Simulation summary

With r2SCAN, we obtain for monoclinic K6PbGeSe6 (No. 8) a crystal density of 3.490 g cm⁻³, a mean distance to the closest neighbouring atom of 2.837 Å, a length of lattice vector a of 9.235 Å, a lattice constant b of 13.12 Å, a c-axis lattice parameter of 8.689 Å and a lattice parameter β (conventional cell) of 116.7 °.

Calculations on orthorhombic Lu2Pd2Ge (No. 71) with r2SCAN yield a crystal density of 10.82 g cm⁻³, a mean distance to the closest neighbouring atom of 2.700 Å, a length of lattice vector a of 4.330 Å, a lattice constant b of 5.528 Å, a c-axis lattice parameter of 8.146 Å and an average distance from the Lu site to its 15 nearest neighbors of 3.223 Å.

Calculations on orthorhombic Hf3VC4 (No. 47) with r2SCAN yield a crystal density of 11.32 g cm⁻³, a mean distance to the closest neighbouring atom of 2.232 Å, a length of lattice vector a of 3.202 Å, a lattice constant b of 4.538 Å, a c-axis lattice parameter of 6.404 Å and an average distance from the V site to its 6 nearest neighbors of 2.223 Å.

Calculations on orthorhombic Nb2WSi6 (No. 21) with r2SCAN yield a crystal density of 7.033 g cm⁻³, a mean distance to the closest neighbouring atom of 2.551 Å, a length of lattice vector a of 4.716 Å, a lattice constant b of 8.240 Å, a c-axis lattice parameter of 6.539 Å and an average distance from the Nb site to its 10 nearest neighbors of 2.680 Å.

With PBEsol, we obtain for t-ZrO2 a crystal density of 6.152 g cm⁻³, a mean distance to the closest neighbouring atom of 2.074 Å, a length of lattice vector a of 3.584 Å, a c-axis lattice parameter of 5.177 Å and an average distance from the Zr site to its 7 nearest neighbors of 2.199 Å. Experimentally, it has a density of 6.1 g/cm³ (tetragonal, theoretical density) and a = 3.599, c = 5.159 Å (powder X-ray diffraction).

With r2SCAN, we obtain for tetragonal HfRu2Si2 (No. 139) a crystal density of 9.464 g cm⁻³, a mean distance to the closest neighbouring atom of 2.484 Å, a length of lattice vector a of 4.068 Å, a c-axis lattice parameter of 9.261 Å and an average distance from the Ru site to its 4 nearest neighbors of 2.336 Å.

Calculations on cubic CdPtSn (No. 216) with r2SCAN yield a crystal density of 10.87 g cm⁻³, a mean distance to the closest neighbouring atom of 2.765 Å, a length of lattice vector a of 6.386 Å and an average distance from the Cd site to its 4 nearest neighbors of 2.765 Å.

Calculations on WSnO4 (Cmmm) with PBEsol yield a crystal density of 8.491 g cm⁻³, a mean distance to the closest neighbouring atom of 2.003 Å, a length of lattice vector a of 6.798 Å, a lattice constant b of 7.011 Å, a c-axis lattice parameter of 3.008 Å and an average distance from the Sn site to its 6 nearest neighbors of 2.100 Å.

With r2SCAN, we obtain for monoclinic Ga3In2Bi3Sb2 (No. 5) a crystal density of 6.567 g cm⁻³, a mean distance to the closest neighbouring atom of 2.734 Å, a length of lattice vector a of 14.30 Å, a lattice constant b of 6.431 Å, a c-axis lattice parameter of 10.13 Å and a lattice parameter β (conventional cell) of 134.7 °.

Calculations on cubic BaY3Pd (No. 221) with r2SCAN yield a crystal density of 4.786 g cm⁻³, a mean distance to the closest neighbouring atom of 3.040 Å, a length of lattice vector a of 5.616 Å and an average distance from the Y site to its 2 nearest neighbors of 2.808 Å.

With r2SCAN, we obtain for orthorhombic MgPbPAs (No. 24) a crystal density of 5.040 g cm⁻³, a mean distance to the closest neighbouring atom of 2.588 Å, a length of lattice vector a of 6.008 Å, a lattice constant b of 6.103 Å, a c-axis lattice parameter of 12.12 Å and an average distance from Pb to its 4 nearest neighbors of 2.667 Å.

With PBEsol, we obtain for rhombohedral GdKO2 (No. 166) a crystal density of 4.945 g cm⁻³, a mean distance to the closest neighbouring atom of 2.350 Å, a length of lattice vector a of 3.542 Å, a c-axis lattice parameter of 21.18 Å and an average distance from the K site to its 2 nearest neighbors of 2.418 Å. Experimentally, it has a density of 5.65 g/cm³ (α-NaFeO2 type, powder, directly measured, not X-ray density) and a = 3.51, c = 18.62 Å (α-NaFeO2 type, X-ray powder diffraction).

Calculations on cubic PdCuSn2 (No. 225) with r2SCAN yield a crystal density of 9.066 g cm⁻³, a mean distance to the closest neighbouring atom of 2.894 Å, a length of lattice vector a of 6.683 Å and an average distance from the Sn site to its 8 nearest neighbors of 2.894 Å.

With r2SCAN, we obtain for monoclinic WVGeSi3 (No. 8) a crystal density of 8.060 g cm⁻³, a mean distance to the closest neighbouring atom of 2.581 Å, a length of lattice vector a of 8.481 Å, a lattice constant b of 3.211 Å, a c-axis lattice parameter of 6.390 Å and a lattice parameter β (conventional cell) of 112.0 °.

Calculations on hexagonal Ta2RhAl3 (No. 194) with r2SCAN yield a crystal density of 9.931 g cm⁻³, a mean distance to the closest neighbouring atom of 2.618 Å, a length of lattice vector a of 5.146 Å, a c-axis lattice parameter of 7.957 Å and an average distance from the Rh site to its 6 nearest neighbors of 2.499 Å.

Calculations on trigonal Ba2Pt3 (No. 164) with r2SCAN yield a crystal density of 8.270 g cm⁻³, a mean distance to the closest neighbouring atom of 2.765 Å, a length of lattice vector a of 4.602 Å, a c-axis lattice parameter of 9.413 Å and an average distance from Pt to its 6 nearest neighbors of 2.714 Å.

Calculations on rhombohedral Y2PbSnO6 (No. 148) with PBEsol yield a crystal density of 6.529 g cm⁻³, a mean distance to the closest neighbouring atom of 2.155 Å, a length of lattice vector a of 5.938 Å, a c-axis lattice parameter of 14.98 Å and an average distance from the Y site to its 6 nearest neighbors of 2.295 Å.

With r2SCAN, we obtain for Hf3TaV2 (P4mm) a crystal density of 12.20 g cm⁻³, a mean distance to the closest neighbouring atom of 2.813 Å, an average distance from Ta to its 14 nearest neighbors of 3.203 Å and an average distance from Hf to its 14 nearest neighbors of 3.164 Å.

With r²SCAN+D3(BJ), we obtain for monoclinic TaSn3Se8 (No. 10) a crystal density of 6.290 g cm⁻³, a mean distance to the closest neighbouring atom of 2.656 Å, a length of lattice vector a of 6.684 Å, a lattice constant b of 3.756 Å, a c-axis lattice parameter of 12.29 Å and a lattice parameter β (conventional cell) of 90.28 °.

Calculations on L12 FePd3 (Pm-3m) (+1.5% biaxial strain in the (110) plane) with r2SCAN yield a crystal density of 10.63 g cm⁻³, a mean distance to the closest neighbouring atom of 2.698 Å, a minimum distance from Pd to its nearest neighbors of 2.698 Å, a largest Pd–ligand distance in the first coordination shell of 2.771 Å and an out-of-plane strain normal to (110) of -1.171 %.

With r2SCAN, we obtain for tetragonal Cd2Y6Ga3Si (No. 107) a crystal density of 5.839 g cm⁻³, a mean distance to the closest neighbouring atom of 3.089 Å, a length of lattice vector a of 5.082 Å, a c-axis lattice parameter of 21.93 Å and an average distance from the Cd site to its 14 nearest neighbors of 3.382 Å.

Calculations on triclinic Ag2LiInBr2Cl4 (No. 1) with r2SCAN yield a crystal density of 4.170 g cm⁻³, a mean distance to the closest neighbouring atom of 2.588 Å, a length of lattice vector a of 6.668 Å, a lattice constant b of 6.709 Å, a c-axis lattice parameter of 7.529 Å and an average distance from the Ag site to its 6 nearest neighbors of 2.797 Å.

With PBEsol, we obtain for rhombohedral LaIrCuZn (No. 160) a crystal density of 9.915 g cm⁻³, a mean distance to the closest neighbouring atom of 2.604 Å, a length of lattice vector a of 4.291 Å, a c-axis lattice parameter of 14.50 Å and an average distance from the La site to its 14 nearest neighbors of 3.243 Å.

Calculations on triclinic SAt (No. 2) with r²SCAN+D3(BJ) yield a crystal density of 5.262 g cm⁻³, a mean distance to the closest neighbouring atom of 2.398 Å, a length of lattice vector a of 4.590 Å, a lattice constant b of 5.953 Å, a c-axis lattice parameter of 6.265 Å and an avg. 1NN shell distance (S site) of 2.061 Å.

Calculations on Cd3S2Se (C2/c) with r2SCAN yield a crystal density of 6.279 g cm⁻³, a mean distance to the closest neighbouring atom of 2.719 Å, a length of lattice vector a of 6.777 Å, a lattice constant b of 11.74 Å, a c-axis lattice parameter of 6.771 Å and a lattice parameter β (conventional cell) of 109.4 °.

Calculations on GaAlP2 (Pmc21) with r2SCAN yield a crystal density of 3.224 g cm⁻³, a mean distance to the closest neighbouring atom of 2.363 Å, a length of lattice vector a of 3.858 Å, a lattice constant b of 6.672 Å, a c-axis lattice parameter of 6.348 Å and an average distance from the P site to its 4 nearest neighbors of 2.367 Å.

Calculations on cubic Ti5Pt3 (No. 229) with r2SCAN yield a crystal density of 10.96 g cm⁻³, a mean distance to the closest neighbouring atom of 2.728 Å, a length of lattice vector a of 6.299 Å and an average distance from the Pt site to its 8 nearest neighbors of 2.728 Å.

Calculations on orthorhombic RbPSe3 (No. 71) with PBEsol yield a crystal density of 3.966 g cm⁻³, a mean distance to the closest neighbouring atom of 2.468 Å, a length of lattice vector a of 7.191 Å, a lattice constant b of 8.573 Å, a c-axis lattice parameter of 9.598 Å and an avg. 1NN shell distance (Se site) of 2.228 Å.

With r2SCAN, we obtain for orthorhombic Hf2PtSi2 (No. 71) a crystal density of 12.28 g cm⁻³, a mean distance to the closest neighbouring atom of 2.527 Å, a length of lattice vector a of 3.780 Å, a lattice constant b of 5.368 Å, a c-axis lattice parameter of 8.105 Å and an average distance from the Pt site to its 4 nearest neighbors of 2.424 Å.

With r2SCAN, we obtain for LaScO3 (R-3) a crystal density of 5.360 g cm⁻³, a mean distance to the closest neighbouring atom of 2.149 Å, a length of lattice vector a of 5.690 Å, a c-axis lattice parameter of 15.37 Å and an average distance from the Sc site to its 6 nearest neighbors of 2.142 Å. In experiments on LaScO3 (perovskite, Pnma), the density is 5.786 g/cm³ (from unit-cell volume).

Calculations on tetragonal ScAlSn (No. 139) with r2SCAN yield a crystal density of 5.025 g cm⁻³, a mean distance to the closest neighbouring atom of 2.950 Å, a length of lattice vector a of 4.201 Å, a c-axis lattice parameter of 14.28 Å and an average distance from the Sn site to its 9 nearest neighbors of 2.971 Å.

Calculations on triclinic CuHg2GaTeSe2S (No. 1) with r2SCAN yield a crystal density of 6.821 g cm⁻³, a mean distance to the closest neighbouring atom of 2.448 Å, a length of lattice vector a of 5.858 Å, a lattice constant b of 5.874 Å, a c-axis lattice parameter of 7.286 Å and an average distance from Te to its 4 nearest neighbors of 2.693 Å.